Calculated properties

hexagonal BeWO4N2 in P6_3mc, No. 186 was studied in G0W0 with the Bethe-Salpeter equation (from r2SCAN), where its calculated G0W0+BSE optical gap equals 5.58 eV, its lowest direct exciton energy (G0W0+BSE) equals 5.61 eV and its calculated exciton binding energy included in the optical gap equals 2.29 eV.

Within r2SCAN, the hydrogen interstitial (H_i) in trigonal Co2NiGa3 in P-3m1, No. 164 is found to have a binding energy Eb of one inserted H atom of -0.96 eV, a relaxation volume Ω_rel of an interstitial hydrogen atom of 4.2 Å3 and a change in total magnetization of the cell upon insertion of one H atom of 0.28 μB.

As measured, MoS2 (R3m) has a volume of 17.68 Å³/atom (diffraction). hexagonal MoS2 in P-62c, No. 190 was studied in rev-vdW-DF2, where its volume per atom equals 18.7 Å^3/atom.

Within r2SCAN+U, rhombohedral Rb5AgPu6Cl36 in R3, No. 146 is found to have a volume per atom of 33.8 Å^3/atom.

Within rev-vdW-DF2, rhombohedral Ge2As2Te5 in R3m, No. 160 is found to have a ΔHf of -0.03 eV atom⁻¹.

Within PBEsol, SrYSc4Ga2Si2S2 in Pmmn is found to have a net spin moment of 0.00 Bohr magnetons per atom.

β-Mn-type Mo3Re2C was studied in r2SCAN, where its volume per atom equals 13.7 Å^3/atom.

Antimony replacing tellurium (Sb_Te) in monoclinic NaTeO3 in P2_1/c, No. 14 was studied in the study of a defect (r2SCAN+rVV10, against HSE06's band edges), where its dopant E_form (mid-gap Fermi level) equals -0.17 eV.

orthorhombic Y3SbO6 in Ibca, No. 73 was studied in HSE06, where its calculated minimum direct energy gap equals 3.22 eV, its calculated band gap with SOC equals 3.14 eV, its crystallographic density Dx equals 5.34 g/cc and its energy relative to competing phases equals 165 meV per atom.

Experiment gives BeAl2O4 (Pnma) a volume of 8.12 Å³/atom (298 K, diffraction). Within r2SCAN, orthorhombic BeAl2O4 in Imma, No. 74 is found to have a volume per atom of 8.2 Å^3/atom.

Within the study of doping limits (r2SCAN+rVV10, against HSE06's band edges), Cs3BiS3 in P213 is found to have an n-type Fermi-level limit below EC of 0.41 eV.

Within r2SCAN, rhombohedral RbYS2 in R-3m, No. 166 is found to have a ΔHf of -2.16 eV atom⁻¹.

Within r2SCAN, trigonal Tl2Ir2O7 in P3_121, No. 152 is found to have a net spin moment of 0.14 Bohr magnetons per atom.

Within optB86b-vdW, rhombohedral As2Te2Se in R-3m, No. 166 is found to have a ΔHf of -0.06 eV atom⁻¹.

triclinic LiTl11Pa4F32 (011) in P1, No. 1 was studied in r2SCAN, where its surface energy γ equals 0.13 J m-2.

trigonal La3O4 (0001) in P-3m1, No. 164 was studied in r2SCAN, where its surface energy γ equals 0.80 J m-2.

In the lab, BaHgO2 (P6322) shows a volume of 20.59 Å³/atom (diffraction). Within r2SCAN, rhombohedral BaHgO2 in R-3m, No. 166 is found to have a volume per atom of 23.8 Å^3/atom.

Within r2SCAN, orthorhombic CaLuYO4 in Pnma, No. 62 is found to have a shear modulus G of 70 GPa and an elastic modulus of 173 GPa.

monoclinic Cs2SnSe2S in C2/m, No. 12 was studied in r2SCAN+rVV10, where its B0 equals 15 GPa.

Within r2SCAN, tetragonal Hf8Ti25Si15 in I422, No. 97 is found to have a ΔHf of -0.62 eV atom⁻¹.

hexagonal BaPtAl in P-6m2, No. 187 was studied in r2SCAN, where its B0 equals 58 GPa.

cubic CsTaO3 (100) in Fd-3m, No. 227 was studied in r2SCAN+rVV10, where its VBM depth below vacuum (semi-local functional) equals 6.15 eV and its electron affinity at the semilocal level equals 2.53 eV.

Within r2SCAN+U, tetragonal AlTi14NbO32 in I-4m2, No. 119 (spin-paired calculation) is found to have a ΔHf of -3.28 eV atom⁻¹.

Within HSE06, as a correction to r2SCAN+rVV10, the (100) face of triclinic InMoO4(OH) in P-1, No. 2 is found to have a HSE06 ionisation potential (IP) of 10.16 eV and an EA (HSE06, most stable surface) of 5.24 eV.

orthorhombic BaCaMgP2 in Cmc2_1, No. 36 was studied in LAK, where its calculated band gap equals 1.36 eV.

Within r2SCAN, hexagonal Mg2Zn (10-11) in P6_3/mmc, No. 194 is found to have a surface energy γ of 0.62 J m-2.

monoclinic NaSr4GaAs2Te3 in P2_1/c, No. 14 was studied in r2SCAN+rVV10, where its ΔHf equals -1.49 eV atom⁻¹.

Within r2SCAN, monoclinic TaAgAl in P2/m, No. 10 is found to have a crystallographic density Dx of 10.41 g/cc, an energy relative to competing phases of 79 meV per atom, an atomization energy per atom of 4.95 eV atom⁻¹ and a density of states at the Fermi level of 0.42 per eV per atom.

The (011) surface of CaY3MgInSe8 in Pmc21 was studied in r2SCAN+rVV10, where its surface energy γ equals 0.71 J m-2.

Within r2SCAN, tetragonal Nb3Si (130) is found to have a surface energy γ of 2.45 J m-2.

monoclinic TlCu4Ni2Se4 in C2/m, No. 12 was studied in r2SCAN, where its net spin moment equals 0.00 Bohr magnetons per atom.

Within a learned potential, on slabs that it relaxed and DFT didn't, tetragonal Mn5CdSb3 in P4/nmm, No. 129 is found to have an area-weighted surface energy of the Wulff shape (MLIP-relaxed slabs, no DFT relaxation) of 0.78 J m-2, a relative area of the predominant {hkl} family on the equilibrium crystal shape (ECS), from MLIP-optimized slabs without DFT reoptimization of 54 %, a flatness of the Wulff construction from slabs optimized with a machine-learned interatomic potential and not with DFT of 1.27, an elongation of the Wulff construction from slabs optimized with a machine learning interatomic potential but not with DFT of 1 and an equilibrium morphology sphericity (slabs optimised by ML potential, not by DFT) of 0.91.